Computed values

Hf2O10Zr3 [R-3m], uniaxial strain ε = -3% along [0001] by PBE => average transverse strain 1.183 %
Mg3Se4Zn [P-43m], lattice parameters set to ZnCd3Se4 values by r2SCAN => bulk modulus B0 39 GPa
CuAu-ordered GaInSb2, uniaxial strain ε = +2.4% along [100] by PBEsol (remark: without LO-TO splitting) => maximum zone-center phonon frequency (no LO-TO splitting) 200 cm⁻¹
FeMn [P4/mmm] by PBE+rVV10L (remark: doubtful) => N(E) within ~0.2 eV of EF 1.551 states/eV per atom, mean Fermi speed 3.185 10⁵ m/s, ħω_p (directional average) 6.898 eV, Drude plasma frequency for light polarized in the basal plane 6.893 eV, ħω_p,c 6.908 eV, mean ρ0 × λ over crystal directions 4.341 10⁻¹⁶ Ω m²
Al2As3In2Sb [Pm] by LDA => calculated smallest direct gap 0.381 eV
As4Cu3Mg3 [P-43m] by MACE-MPA-0 (machine-learned potential) => lowest optical-branch frequency at the BZ center (negative for an imaginary mode) 52.30 cm⁻¹
MgPdTe4 [P2_1/c], (010) biaxial strain, ε = +0.5% by r2SCAN => N(E) within ~0.4 eV of EF 0.431 states/eV per atom
LaSnRuTiO6 [F-43m] by PBE => net magnetization 0.10 μB per atom
B11 AgTi [P4/nmm], (001) biaxial strain, ε = +0.75% by PW91 (remark: doubtful) => mean Fermi speed 2.783 10⁵ m/s
CdMg3Te6Zn2 [P3m1] by PBEsol => elastic tensor component C13 27.38 GPa, elastic tensor component C33 71.98 GPa, elastic tensor component C44 11.84 GPa, νH 0.343, polycrystalline longitudinal elastic wave velocity vl 3.559 km/s, transverse acoustic velocity vT in polycrystalline form 1.740 km/s
AlAsGa2N4 [P-42m] by PBE => crystallographic density Dx 4.946 g/cm3, mean nearest-neighbour distance 1.967 angstrom, lattice parameter along the a axis 4.653 angstrom, unit-cell edge length c 4.612 angstrom, average As-site bond length (4 nearest neighbors) 2.138 angstrom
O6Pb2SnTi [P4/mmm] by PBEsol (remark: doubtful) => effective mass of electrons 0.71 m0
GaNaO6Si2 clinopyroxene by PBE => lattice parameter along the a axis 9.727 angstrom, cell length b 8.831 angstrom, unit-cell edge length c 5.347 angstrom, crystallographic density Dx 3.724 g/cm3, mean nearest-neighbour distance 1.741 angstrom, angle β between the conventional lattice vectors a and c 108.0 degrees; vs experiment: a = 9.555, b = 8.701, c = 5.269 Å (single crystal, 295 K, single-crystal X-ray diffraction, on the paper's own axes)
GeSi2Sn [P-4m2], (001) biaxial strain, ε = +0.75% by LDA => average volume per atom 24.0 Å³ per atom
FeLaReSi2 [Imma] by PBE => average volume per atom 17.4 Å³ per atom
Cu2O [Pn-3m], uniaxial strain ε = +3% along [111] by PBE+D3 => calculated smallest direct gap 0.519 eV; vs experiment: unstrained Cu2O (cuprite, Pn-3m): band gap = 2.1 eV
MgNaSb [P4/nmm] by PET-OMat-S (machine-learned potential) => average volume per atom 28.0 Å³ per atom; vs experiment: volume = 27.57 Å³/atom (diffraction)
BaK2Si4 [Ima2], (001) biaxial strain, ε = -0.75% by CHGNet 0.3.0 (machine-learned potential) (remark: doubtful: it relaxed to a cell whose proportions differ from the given one's by over 8%) => strain energy per atom 0.235 meV per atom, average of the two in-plane principal stresses (tension taken as positive) -0.174 GPa
NbReS4, sheet, +1.6% biaxial strain in its plane by PBEsol => VBM depth below vacuum 5.70 eV
Al7Co [P2/m], biaxially strained by +3% in the (001) plane, cell otherwise fixed by PBEsol => mean nearest-neighbour distance 2.685 angstrom, shortest Al–neighbor distance in the first coordination shell 2.578 angstrom, maximum first-shell bond length around aluminum 2.993 angstrom
HfSi8Ti2Zr [C222], +2.4% shear deformation between [100] and [001] by PET-OMat-S (machine-learned potential) => strain energy per atom 2.450 meV per atom, τ 2.103 GPa
In2AlP3 [I-4m2] by PBE => crystallographic density Dx 3.967 g/cm3, mean nearest-neighbour distance 2.486 angstrom, lattice parameter along the a axis 4.099 angstrom, unit-cell edge length c 17.41 angstrom, average P-site bond length (4 nearest neighbors) 2.513 angstrom
N5Nb2TaZr2 [R3m], (0001) biaxial strain, ε = -0.75% by PBE => N(E) within ~0.2 eV of EF 0.408 states/eV per atom
FeO3Y [Pm-3m] by PBE+U => highest spin magnetic moment among all atomic sites 4.258 μ_B